Simulation summary

trigonal GaBPSb (P3m1), -4.5% uniaxial strain parallel to [0001] by MACE-MPA-0 (machine-learned potential) => V/N 19.3 Å³ per atom
AlB2-type YB2 (P6/mmm), -1.2% biaxial strain in the (0001) plane by WC => calculated band gap 0.00 eV; vs measured: unstrained YB2 (P6/mmm): band gap = 0 eV (metallic, no gap)
perovskite BaSnO3, under 10 GPa by PBEsol => V/N 13.3 Å³ per atom; vs measured: BaSnO3 (Pm-3m) at ambient pressure: volume = 13.87 Å³/atom (diffraction)
sinoite (Si2N2O), under 8 GPa by r2SCAN => harmonic average of the effective mass of holes over crystal directions 1.559 m0